Calculated properties

We ran MACE-MPA-0+D3(BJ) (machine-learned potential) on ordered In0.5Al0.5N (I-42d, #122) ((001)-plane biaxial strain: +1.2%) and found that its average volume per atom is 12.7 Å^3/atom.

When anatase-type SnO2 (I41/amd) (-3% uniaxial strain along [110], other dimensions held) is calculated with rigid-ion Morse (force field), the strain energy is 11.85 meV/atom and the σ (uniaxial, tension positive) is -9.846 GPa.

We ran GGA-PBEsol on Al3As2P (P3m1) and found that its harmonic average of the effective mass of holes over crystal directions is 0.269 m_e, its Voigt–Reuss–Hill shear modulus is 41.43 GPa, its Hill-averaged Young's modulus is 105.3 GPa, its elastic stiffness coefficient c11 is 140.2 GPa and its elastic stiffness coefficient c12 is 49.50 GPa.

When cubic CsCdBr3 is calculated with GGA-PBEsol, the average volume per atom is 32.8 Å^3/atom. When it is measured, the volume is 30.28 Å³/atom (diffraction).

When Tl2Y2S3O (Pm) (+1% biaxial strain in the (001) plane) is calculated with GGA-PBEsol, the longest Y bond length in the first coordination shell is 2.249 Å and the (001) out-of-plane strain is -0.784 %.

We ran GGA-PBEsol on InAl5P6 (Pmm2) and found that its longitudinal sound velocity vl (polycrystalline) is 7.036 km/s, its polycrystalline shear wave velocity is 3.894 km/s and its ΘD (elastic) is 466.8 K.

When ordered Zr0.5Hf0.5O2 (P21/c, #14) is calculated with GGA-PBEsol, the computed lowest direct band-gap energy E_dir is 3.707 eV.

When ordered In0.25Ga0.75Te0.25Se0.75 (P3m1, #156) is calculated with PBE+D3(BJ), the electron band mass is 0.08 m_e.

When MoReS3Se (Pm) is calculated with r2SCAN+rVV10, the average DOS within approximately ±0.2 eV of the Fermi level is 0.493 states/eV per atom.

When Co2NiSi6 (I4/mmm, #139) ((001)-plane biaxial strain: -1.2%) is calculated with r²SCAN, the average volume per atom is 12.5 Å^3/atom.

When TaWCr3Fe (P-3m1, #164) is calculated with GGA-PBE, the unit-cell edge length a is 4.784 Å and the unit-cell edge length c is 8.006 Å.

When GeMo2SnTe6 (R3) is calculated with r²SCAN, the average DOS within approximately ±0.2 eV of the Fermi level is 0.395 states/eV per atom, the degree of spin polarisation around EF is 64.05 % and the largest atomic spin magnetic moment is 2.225 μ_B.